SrPbSe2 in P4/mmm | r2SCAN0 | volume: 29.9 Å³ per atom
CsRbSrSe2O8 in R3m | DFT-PBEsol | volume: 16.9 Å³ per atom
MgZrN2 in R-3m, at 10 GPa | rSCAN | volume: 10.9 Å³ per atom
FeCuN in P4/nmm, at 4 GPa | DFT-PBEsol | volume: 9.4 Å³ per atom
NbMoVCrC2 in P4mm | DFT-PBEsol | volume: 11.3 Å³ per atom
PbGaAlS4 in P4/nbm | B3LYP | volume: 25.1 Å³ per atom
Cu2STe in P-4m2 | MACE-MPA-0 (machine-learned potential) | volume: 21.4 Å³ per atom
rhombohedral InSe | PET-MAD-S 1.6+D3(BJ) (machine-learned potential) | volume: 29.2 Å³ per atom
Cs2AuAs in Cmcm, +0.75% biaxial strain in the (001) plane | PET-MAD-S 1.6 (machine-learned potential) | volume: 37.5 Å³ per atom
Sc4S in R-3m, at 0.5 GPa | DFT-HSE06 | volume: 22.6 Å³ per atom
NaAlSe2 in C2/c, +0.8% biaxial strain in the (001) plane | DFT-PBEsol | volume: 24.3 Å³ per atom
CuAgGaBO4 in I-4 | DFT-r2SCAN | volume: 10.4 Å³ per atom
SrIrRhB2 in I-4m2 | r2SCAN+rVV10 | volume: 16.0 Å³ per atom
Ga3P2As in Pmn2_1 | DFT (LDA) | volume: 20.8 Å³ per atom
Ru2Pt in I4/mmm | DFT-r2SCAN | volume: 14.1 Å³ per atom
TiN, +1% biaxial strain in the (111) plane | LAK | volume: 9.9 Å³ per atom [observed: unstrained TiN (Fm-3m): volume 9.51 Å³/atom (diffraction)]
Hg2Zn3Se2Te3 in R3m | r2SCAN+D4 | volume: 28.5 Å³ per atom
Cs3RbS2 in P-4m2, at 1.5 GPa | PET-OMat-S (machine-learned potential) | volume: 41.1 Å³ per atom
SeTe2 in P1 | rVV10 | volume: 32.4 Å³ per atom
Ag2SnGeBr6 in R3, -1.5% uniaxial strain along [0001] | r2SCAN+SOC | volume: 32.3 Å³ per atom
Ca4Pd in Pm-3m | HISS | volume: 38.3 Å³ per atom
MgBeAsH in P3m1 | HSE12 | volume: 12.9 Å³ per atom
Mo3PtSe8 in R-3 | DFT-r2SCAN | volume: 20.0 Å³ per atom
Mo4Cu in I4/m | r2SCAN+SOC | volume: 15.0 Å³ per atom
PbZn3Te4 in R3m | DFT (LDA) | volume: 30.7 Å³ per atom
Rb2KAu3Bi2 in R-3m, at 3 GPa | MACE-MPA-0 (machine-learned potential) | volume: 30.8 Å³ per atom
8H-SiC, -1.5% uniaxial strain along [1-100] | r2SCAN+D3(BJ)-ATM | volume: 10.1 Å³ per atom [observed: unstrained SiC (8-layer polytype, P63mc): volume 10.34 Å³/atom (diffraction)]
corundum-type In2S3, at 4 GPa | DFT-r2SCAN | volume: 21.3 Å³ per atom [observed: In2S3 (R-3c) at ambient pressure: volume 21.83 Å³/atom (diffraction)]
Ge2Sn5Si in Cmm2, -1.5% biaxial strain in the (001) plane | DFT-PBEsol | volume: 31.0 Å³ per atom
NiPt3Al8 in Pm-3m | SevenNet-0 (machine-learned potential) | volume: 17.0 Å³ per atom
chalcopyrite ZnSnAs2, -1.6% uniaxial strain along [001] | DFT-r2SCAN | volume: 25.2 Å³ per atom [observed: unstrained ZnSnAs2 (I-42d): volume 25.04 Å³/atom (diffraction)]
A15 Mo3Al in Pm-3n | DFT-r2SCAN | volume: 15.1 Å³ per atom